When B7AsO12 (P-1) is calculated with HSE06, the calculated band gap is 6.68 eV.
When ScNbCoAl3 (P63mc) is calculated with r²SCAN, the atomic volume is 15.8 Å3/atom.
We ran r²SCAN on Ir₉Zn₅GaSi₃ (P4mm) and found that its E_f is -0.44 eV per atom.
When a neutral O vacancy in Sr2AlNbO6 (Fm-3m) is calculated with HSE06, the vacancy-induced change in total magnetic moment is 0.00 μB.
We ran r²SCAN on Cd₂OS(110) surface (I-42d) and found that its surface energy per unit area is 0.62 J m-2.
When Sn₂Se₃(401) surface (C2/m) is calculated with r2SCAN+rVV10, the surface energy per unit area is 0.25 J m-2.
We ran r²SCAN on SrLaAlZrO6 (R3) and found that its atomic volume is 12.3 Å3/atom.
When Sr₃Zn₂As₂Se₂ (R-3m) is calculated with r2SCAN+rVV10, the magnetic moment is 0.00 μ_B/atom.
We ran the study of doping limits (r2SCAN, against HSE06's band edges) on Zn₅I₂O₁₂ (R3) and found that its n-type doping limit below the conduction band minimum is 0.32 eV.
We ran r²SCAN on SnSO₄ (Pnma) and found that its atomic volume is 14.8 Å3/atom. In the lab, it shows a volume of 13.87 Å³/atom (diffraction).
We ran r²SCAN on the (113) surface of Y2Pd5Si2 (P4/mmm) and found that its work function is 4.14 eV.
When Mg₄Rh₇Ge₆ (Im-3m) is calculated with r²SCAN, the E_f is -0.59 eV per atom.